At the HSE06+D3(BJ) level, 3R-NbS2 (space group R3m, #160) (-0.5% (0001) biaxial strain) (remark: without LO-TO splitting) shows a highest zone-center phonon frequency of 412 cm-1. As measured, unstrained NbS2 (3-layer polytype, R3m) has a highest zone-centre phonon of 450 cm⁻¹ (Raman spectroscopy).